Simulation summary

According to GGA-PBE, LiI (Fm-3m) has an average electronic part of the relative permittivity of 4.128, a long-wavelength refractive index n∞ averaged over polarisation directions of 2.032 and a birefringence Δn (ne − no) of 0.000. Experiment gives it an electronic permittivity of 3.8 and a refractive index of 1.96 (NaCl type, single crystal, at 470 nm).
At the GGA-PBE level, cubic K2SiF6 (Fm-3m) (+1.6% uniaxial strain along [001]) shows an average electronic part of the relative permittivity of 1.851, a long-wavelength refractive index n∞ averaged over polarisation directions of 1.360 and a birefringence Δn (ne − no) of 0.001. In experiments on unstrained K2SiF6 (Fm-3m), the refractive index is 1.34 (at 589 nm).
According to r²SCAN+D4, AlPO4 (I-4) (+2% biaxial strain in the (001) plane) has an average electronic part of the relative permittivity of 2.061, a long-wavelength refractive index n∞ averaged over polarisation directions of 1.436 and a birefringence Δn (ne − no) of -0.002. Measurements on unstrained AlPO4 (P3221) find an electronic permittivity of 2.35 (along c, optical value quoted from Weber's handbook). Measurements on unstrained AlPO4 (berlinite) find a refractive index of 1.529 (at 589 nm, single tabulated index).
According to LDA, Föppl-structure LiO (-1.5% biaxial strain in the (0001) plane) has an average electronic part of the relative permittivity of 3.221, a long-wavelength refractive index n∞ averaged over polarisation directions of 1.795 and a birefringence Δn (ne − no) of 0.346.
According to GGA-PBEsol, stannite-type GaZn₂CuS₄ (+2% uniaxial strain along [001]) (remark: doubtful) has an average electronic part of the relative permittivity of 7.300 and a long-wavelength refractive index n∞ averaged over polarisation directions of 2.702.
At the GGA-PBE level, CuAu-ordered Ga₀.₅Al₀.₅N (+4.5% shear strain between [110] and [001]) shows an average electronic part of the relative permittivity of 5.164. In the lab, Ga0.5Al0.5N (alloy, P63mc) shows an electronic permittivity of 4.4 (film, in the basal plane, infrared ellipsometry).
According to GGA-PBE, GeHf₂O₆ (C222) (+1.5% biaxial strain in the (100) plane) has an average electronic part of the relative permittivity of 2.633 and a long-wavelength refractive index n∞ averaged over polarisation directions of 1.623.
According to PBE+D3(BJ), ordered W₀.₅Mo₀.₅Te₂ (P6̄m2) (remark: doubtful) has an average electronic part of the relative permittivity of 17.44 and a long-wavelength refractive index n∞ averaged over polarisation directions of 4.176.